DFT results

Q: What does DFT (PBEsol) give for Ti2CuAl2 (Fmm2)?
A: The unit-cell parameter a is 4.004 Å, the cell length b is 4.005 Å, the unit cell dimension c is 18.39 Å, the calculated density is 4.801 g/cc, the mean nearest-neighbor separation is 2.663 Å and the mean interatomic distance between aluminum and its 12 nearest neighbouring atoms is 2.764 Å.

Q: What does r2SCAN meta-GGA give for La_Y in Mg3Y3PdGa2 (P31m, #157) (site fraction 1/9)?
A: The unit-cell parameter a is 7.351 Å, the unit cell dimension c is 4.338 Å, the average distance from the dopant site to its 11 nearest neighbors is 3.295 Å and the change in average atomic volume is 1.479 %.

Task: estimate the r2SCAN meta-GGA result for Tl_Al in MnAl12 (Im-3, #204) (8.33% Tl substitution).
Answer: unit-cell parameter a 7.543 Å, average distance from the dopant site to its 11 nearest neighbors 2.898 Å and change in average atomic volume 5.315 %

Q: What does r2SCAN meta-GGA give for Nb2Se (C2/m, #12)?
A: The unit-cell parameter a is 14.05 Å, the cell length b is 3.437 Å, the unit cell dimension c is 9.338 Å, the calculated density is 7.806 g/cc, the mean nearest-neighbor separation is 2.675 Å and the interaxial angle β in the conventional cell is 92.43 degrees.
In the lab, Nb2Se (C2/m) shows a = 13.992, b = 3.422, c = 9.283 Å (crystal structure determination, on the paper's own axes).

Task: estimate the r2SCAN meta-GGA result for Cu2ZrTe3 (C2/m, #12).
Answer: unit-cell parameter a 20.55 Å, cell length b 4.089 Å and unit cell dimension c 7.361 Å

Q: What does r2SCAN meta-GGA give for Al_Pb in Zr5Pb3Sb (P6_3/mcm, #193) (site fraction 1/12)?
A: The unit-cell parameter a is 8.883 Å, the unit cell dimension c is 6.045 Å, the average distance from the dopant site to its 9 nearest neighbors is 3.036 Å and the change in average atomic volume is -0.684 %.

Q: What does r2SCAN meta-GGA give for Hf2V3Pt (R-3m, #166)?
A: The unit-cell parameter a is 5.079 Å and the unit cell dimension c is 13.10 Å.

Q: What does r2SCAN meta-GGA give for Y8SiTe3Se3 (R-3m, #166)?
A: The unit-cell parameter a is 8.311 Å and the unit cell dimension c is 20.98 Å.

Q: What does r2SCAN meta-GGA give for Pt9Zn2In (P4/mmm, #123)?
A: The unit-cell parameter a is 3.933 Å and the unit cell dimension c is 11.83 Å.

Q: What does DFT (PBEsol) give for Fe_Cu in TaRuNiCu (Pmmm, #47) (site fraction 1/8)?
A: The unit-cell parameter a is 3.559 Å, the cell length b is 3.751 Å, the unit cell dimension c is 3.890 Å, the average distance from the dopant site to its 12 nearest neighbors is 2.626 Å and the change in average atomic volume is -0.301 %.

Q: What does r2SCAN meta-GGA give for a potassium atom occupying a titanium lattice site in γ-titanium monoaluminide (P4/mmm, tetragonal) (1 out of 16)?
A: The unit-cell parameter a is 2.850 Å, the unit cell dimension c is 4.075 Å, the average distance from the dopant site to its 12 nearest neighbors is 2.970 Å and the change in average atomic volume is 3.131 %.

Q: What does r2SCAN meta-GGA give for Si substituting for Al in Cu2AlS3 (Cc) (1 in 6)?
A: The unit-cell parameter a is 6.436 Å, the cell length b is 11.16 Å, the unit cell dimension c is 6.383 Å, the average distance from the dopant site to its 4 nearest neighbors is 2.164 Å and the change in average atomic volume is -0.518 %.

Q: What does r2SCAN meta-GGA give for Y2Sc3InN6 (Pmm2, #25)?
A: The unit-cell parameter a is 3.306 Å, the cell length b is 4.679 Å and the unit cell dimension c is 9.914 Å.

Q: What does DFT (PBEsol) give for In_Ga (site 1 of 2) in Mg2Ga (P31c, #159) (site fraction 1/18) (remark: doubtful: the cells may differ in a second way, such as a distortion that only some of them made, so their differences needn't come from the stated change)?
A: The unit-cell parameter a is 7.811 Å, the unit cell dimension c is 6.754 Å and the change in average atomic volume is 0.947 %.

Task: estimate the r2SCAN meta-GGA result for Zn_Fe in Cs4Fe2O5 (C2/c, #15) (site fraction 1/8) (remark: not the ground state).
Answer: unit-cell parameter a 7.428 Å, cell length b 18.15 Å, unit cell dimension c 7.719 Å, average distance from the dopant site to its 4 nearest neighbors 2.002 Å and change in average atomic volume -0.321 %

Q: What does r2SCAN meta-GGA give for LaNi4Zn2 (I4/mmm, #139)?
A: The unit-cell parameter a is 6.253 Å, the unit cell dimension c is 5.065 Å, the calculated density is 8.460 g/cc, the mean nearest-neighbor separation is 2.485 Å and the minimum interatomic distance is 2.403 Å.